We ran r2SCAN meta-GGA on monoclinic Fe1 Ni1 Sb4 in P21/c and found that its shear modulus is 53 GPa and its Young's modulus E is 132 GPa.

We ran r²SCAN+rVV10 on In5P3S3 in Pmm2 and found that its shear modulus is 18 GPa and its Young's modulus E is 46 GPa.

When orthorhombic La1 S3 Sb1 in Pna21 is calculated with r2SCAN meta-GGA, the shear modulus is 20 GPa and the Young's modulus E is 52 GPa.

Experiment gives In4 Se3 (Pnnm) a Young's modulus of 47 GPa (ultrasonic pulse-echo). When orthorhombic In4 Se3 in Pnnm is calculated with r²SCAN+rVV10, the shear modulus is 18 GPa and the Young's modulus E is 47 GPa.

We ran r2SCAN meta-GGA on trigonal O1 Sc2 in P-3m1 and found that its shear modulus is 75 GPa and its Young's modulus E is 184 GPa.

We ran r2SCAN meta-GGA on hexagonal Hg3 K1 Pd2 in P6/mmm and found that its shear modulus is 19 GPa and its Young's modulus E is 50 GPa.

We ran r2SCAN meta-GGA on monoclinic Ag2 Cd1 S4 Si1 in Pc and found that its shear modulus is 16 GPa and its Young's modulus E is 44 GPa.

We ran DFT-LDA on trigonal C2 Hf1 Ta3 in P-3m1 and found that its shear modulus is 95 GPa and its Young's modulus E is 253 GPa.

We ran r2SCAN meta-GGA on SrZrGe2O7 in C2 and found that its shear modulus is 52 GPa and its Young's modulus E is 136 GPa.

We ran r²SCAN+rVV10 on orthorhombic In2 Sc1 in Cmmm and found that its shear modulus is 43 GPa and its Young's modulus E is 108 GPa.

When monoclinic La1 Rh3 Sb2 in C2/m is calculated with r2SCAN meta-GGA, the shear modulus is 55 GPa and the Young's modulus E is 146 GPa.

When tetragonal Cu8 Ga1 in I4/mmm is calculated with r2SCAN meta-GGA, the shear modulus is 53 GPa and the Young's modulus E is 143 GPa.